Computed values

We ran DFT (PBE) on CuInGeS4 (No. 82) and found that its calculated band gap E_g is 1.09 eV.
We ran B3LYP on Zr2TiGeO8 (No. 8) (pressurized to 15 GPa) and found that its calculated band gap E_g is 5.35 eV.
We ran GW (G0W0 from PBE) on MoSeTe (No. 164) and found that its calculated band gap E_g is 0.78 eV.
We ran r2SCAN meta-GGA on La2LuAlO6 (C2/m) (+0.8% uniaxial strain along [001]) and found that its calculated band gap E_g is 4.22 eV.
When CuPt-ordered GaAlAs2 is calculated with GW (G0W0 from PBE), the calculated band gap E_g is 1.73 eV.
Measurements on unstrained InSe (P-6m2) find a band gap of 1.31 eV (4 K, near-band-edge photoluminescence peak). We ran HSE06@PBE on ε-InSe (No. 187) (-2.4% equibiaxial strain in (0001)) and found that its calculated band gap E_g is 1.37 eV.
As measured, Pb2SnSe3 (alloy, Fm-3m) has a band gap of 0.1 eV (film, doped, 2 K, infrared Landau-level magneto-spectroscopy). We ran RPBE on Pb2SnSe3 (P-3m1) and found that its calculated band gap E_g is 0.39 eV.
Experiment gives TiO2 (I41/amd) a band gap of 3.15 eV (anatase). We ran r2SCAN meta-GGA on anatase (TiO2) and found that its calculated band gap E_g is 2.56 eV.
We ran HSE06@PBE on InAl7N8 (No. 8) and found that its calculated band gap E_g is 3.91 eV.
When ZrTi2Si2Ge (No. 65) (pressurized to 10 GPa) is calculated with r2SCAN+rVV10, the calculated band gap E_g is 0.00 eV.
When Ge2SiC (No. 187) is calculated with HSE06 hybrid DFT, the calculated band gap E_g is 0.00 eV.
When Y6InAlN8 (C2/m) (+1.5% uniaxial strain along [100], other dimensions held) is calculated with HSE06+D3(BJ)-ATM, the calculated band gap E_g is 1.70 eV.
When SnHfO4 (No. 65) is calculated with GW (G0W0 from PBE), the calculated band gap E_g is 3.95 eV.
We ran DFT (PBEsol) on Sr3Al2Sn2 (Immm) (+1.5% biaxial strain in the (001) plane) and found that its calculated band gap E_g is 0.00 eV.
When Sc3AlN4 (No. 221) is calculated with DFT (PBE), the calculated band gap E_g is 0.42 eV.
When unstrained Sc2O3 (cubic, Ia-3) is measured, the band gap is 6.0 eV. We ran PBE0 on Sc2O3 (No. 206) (lattice parameters set to Lu2O3 values) and found that its calculated band gap E_g is 6.26 eV.
We ran HSE06@PBE on Be10ZnCdO12 (P1) and found that its calculated band gap E_g is 5.01 eV.
When CdS (P63mc) is measured, the band gap is 2.4 eV (greenockite). When wurtzite CdS is calculated with HSE06 hybrid DFT, the calculated band gap E_g is 2.23 eV.
Experiment gives unstrained CaCl2 (Pnnm) a band gap of 10.5 eV (single crystal, XPS and quantum yield). When CaCl2 (No. 166) (lattice parameters set to CdCl2 values) is calculated with PBE+D3(BJ), the calculated band gap E_g is 4.99 eV.
We ran DFT (PBEsol) on CdSiSb2 (P4/mmm) (on the lattice of ZnSiSb2) and found that its calculated band gap E_g is 0.00 eV.
When Cs4NbPtF12 (No. 164) is calculated with r2SCAN meta-GGA, the calculated band gap E_g is 0.00 eV.
When Na2PdAs2 (Cmcm) is calculated with HSE06@PBE (remark: doubtful: the step to a band edge, which was taken from another method's bands, may not hold here), the calculated band gap E_g is 1.03 eV.
In the lab, unstrained RbBe2BO3F2 (R32) shows an optical gap of 8.18 eV (UV absorption edge). When RbBe2BO3F2 (No. 155) (under uniaxial strain of -3% in the [0001] direction, other dimensions fixed) is calculated with HSE06@PBE, the calculated band gap E_g is 8.10 eV.
When Cd4STe2Se (Pmm2) is calculated with HSE06 hybrid DFT, the calculated band gap E_g is 1.03 eV.
When SnGeSi10 (No. 8) is calculated with PBE0@PBE, the calculated band gap E_g is 1.47 eV.
We ran DFT-LDA on Ga5Al3Te8 (No. 156) (lattice parameters set to Ga5Al3Se8 values) and found that its calculated band gap E_g is 0.00 eV.
We ran HSE06 hybrid DFT on CuAlW2O8 (No. 3) (lattice parameters set to CuGaW2O8 values) and found that its calculated band gap E_g is 1.56 eV.
When InBAsSb (No. 160) is calculated with SCAN, the calculated band gap E_g is 0.00 eV.
We ran HSE06@PBE on GeSi5N8 (No. 6) (+0.75% equibiaxial strain in (001)) and found that its calculated band gap E_g is 5.30 eV.
When LaGeNO2 (No. 24) is calculated with HSE06 hybrid DFT, the calculated band gap E_g is 1.11 eV.
We ran HSE06@PBE on Rb3TaO8 (No. 121) and found that its calculated band gap E_g is 5.56 eV.
Experimentally, Ga2AlN3 (alloy, P63mc) has a band gap of 4.09 eV (film, photoluminescence peak). When Ga2AlN3 (No. 146) is calculated with HSE06@PBE, the calculated band gap E_g is 3.93 eV.